Calculated properties

CaZnHf$_{2}$O$_{6}$ (space group Imm2) by DFT-r2SCAN => volume 12 Å³ per atom
Ti$_{3}$Os (space group Immm) by PET-OMat-S (machine-learned potential) => volume 16 Å³ per atom
Nb$_{5}$Cr (space group P4/mmm) by PET-OMat-S (machine-learned potential) => volume 17 Å³ per atom
ordered VGe$_{0.25}$Sn$_{0.75}$ (space group P$\bar{4}$3m) by mBEEF (remark: not the ground state) => volume 29 Å³ per atom
AgScIrPt (space group F-43m) by DFT (LDA) => volume 16 Å³ per atom
HfPd$_{2}$Te$_{6}$ (space group R$\bar{3}$) by DFT-PBEsol => volume 26 Å³ per atom
K2SCl4IBr (space group I4) by PBEsol+D3 (remark: doubtful) => volume 27 Å³ per atom
YPd2Sn (space group Fm-3m) by DFT (LDA) => volume 18 Å³ per atom [observed: volume = 18.96 Å³/atom (diffraction)]
SrAu$_{2}$In (space group R$\bar{3}$m) by DFT-PBEsol => volume 25 Å³ per atom
YGa$_{3}$ (space group Pm$\bar{3}$m) by DFT-HSE06 => volume 19 Å³ per atom
TiTa$_{2}$Nb$_{3}$N$_{6}$ (space group P3m1) by PET-OMat-S (machine-learned potential) => volume 11 Å³ per atom
Zr$_{3}$Se$_{5}$Te (space group P3m1) by rVV10 => volume 27 Å³ per atom
ZnHfN2 (space group P3m1), +1.5% uniaxial strain along [0001] by rev-vdW-DF2 => volume 12 Å³ per atom
Au$_{3}$AsS$_{4}$ (space group Pmn2$_{1}$) by r2SCAN+D4 => volume 24 Å³ per atom
tetrataenite (NiFe), (110) biaxial strain, ε = +1.5% by HSE03 => volume 12 Å³ per atom [observed: unstrained NiFe (P4/mmm): volume = 11.49 Å³/atom (diffraction)]
MgHgBeS$_{3}$ (space group Imm2) by DFT-PBEsol => volume 20 Å³ per atom
trigonal cesium antimony chloride (space group P$\bar{3}$m1) by MACE-MPA-0+D3(BJ) (machine-learned potential) => volume 34 Å³ per atom [observed: Cs3Sb2Cl9 (P321): volume = 33.68 Å³/atom (diffraction)]
Mo$_{6}$IrCu (space group P4/mmm) by DFT-r2SCAN => volume 15 Å³ per atom
RbScSe$_{2}$ (space group R$\bar{3}$m) by r2SCAN+D3(BJ)-ATM => volume 27 Å³ per atom
In$_{4}$BAs$_{2}$PSb$_{2}$ (space group Cm) by PET-MAD-S 1.6+D3(BJ) (machine-learned potential) => volume 26 Å³ per atom
RbCaIrH$_{6}$ (space group F$\bar{4}$3m) by N12 => volume 13 Å³ per atom
antiperovskite K$_{3}$OI by DFT-r2SCAN => volume 30 Å³ per atom [observed: volume = 29.49 Å³/atom (diffraction)]
LiAg$_{2}$Al (space group Fm$\bar{3}$m) by DFT-PBEsol => volume 15 Å³ per atom [observed: volume = 15.74 Å³/atom (diffraction)]
ordered In$_{0.5}$Al$_{0.5}$Sn (space group P4/mmm) by PET-OMAD-S (machine-learned potential) (remark: doubtful: it relaxed to a cell whose proportions differ from the given one's by over 8%) => volume 24 Å³ per atom